Pd2TiMg [Fm-3m, cubic], at the lattice parameters of MgHfPd2 | HSE06 | electronic density of states near the Fermi level (within about 0.2 eV) 0.602 states/eV per atom | mean carrier speed at the Fermi energy 5.497 10⁵ m/s
CsBaP [P4/nmm] | PBEsol | elastic stiffness coefficient c13 12.27 GPa | elastic stiffness coefficient c33 32.58 GPa | elastic stiffness coefficient c44 2.20 GPa | Poisson's ratio (Voigt–Reuss–Hill average) 0.346
Cu8Ir [I4/mmm, tetragonal], uniaxially strained by +0.75% along [110] | PBEsol | electronic density of states near the Fermi level (within about 0.2 eV) 0.473 states/eV per atom | strain energy per atom 0.196 meV/atom | axial stress under uniaxial loading (tensile positive) 0.638 GPa
ordered MgS0.25Te0.75 [Pmn2_1, orthorhombic] | PBEsol+D3(BJ) | hole effective mass (harmonic mean over directions) 0.825 m_e
zinc telluride [P6_422, hexagonal], (11-20)-plane biaxial strain: +2.4% | r2SCAN | strain energy per atom 9.566 meV/atom | mean in-plane normal stress in the tension-positive convention 2.407 GPa
magnesium telluride [Pmmn, orthorhombic] | PBEsol (remark: without LO-TO splitting) | maximum zone-center phonon frequency (no LO-TO splitting) 289 cm-1
SnCa2SeS2 [C2, monoclinic] | PET-OMAD-S (machine-learned potential) | average volume per atom 23.9 Å³ per atom
Ga2Al3PSb4 [R3m], +1.5% shear strain between [0001] and [11-20] | r2SCAN | average nearest-neighbor distance 2.567 angstrom | distance from phosphorus to the closest atom in its first coordination shell 2.381 angstrom | maximum distance from P to its first-shell neighbors 2.548 angstrom
AgRhSr2 [P4/mmm, tetragonal] | r2SCAN | mean carrier speed at the Fermi energy 5.385 10⁵ m/s | polarization-averaged intraband plasma energy 3.528 eV | free-carrier plasma energy in the ab plane 3.453 eV | Drude plasma frequency for light polarized along c 3.673 eV | direction-averaged ρλ 27.36 10⁻¹⁶ Ω m² | (ρλ)_ab 26.23 10⁻¹⁶ Ω m²
In2Al2As3Sb [R3m] | rev-vdW-DF2 (remark: without LO-TO splitting) | maximum zone-center phonon frequency (no LO-TO splitting) 340 cm-1
Ca3SiO [Imma, orthorhombic], (001)-plane biaxial strain: +2% | SCAN0 | computed band gap 1.28 eV; vs experiment: unstrained Ca3SiO (Imma): band gap 0.87 eV (powder, diffuse reflectance)
ordered Sn0.125Si0.875C [P-4m2, tetragonal] | optB88-vdW (remark: doubtful: it includes the strain energy of another functional's geometry) | formation enthalpy -0.11 eV per atom